Computed values

When PbSnSTe (P4/mmm, no. 123) (pressurized to 2 GPa) is calculated with PW91, the calculated band gap is 0.00 eV.

When Cd2ZnSe3 (alloy, P63mc) is measured, the band gap is 1.99 eV (295 K, photoluminescence). When Cd2ZnSe3 (P3m1) is calculated with GW (G₀W₀@PBE), the calculated band gap is 1.11 eV.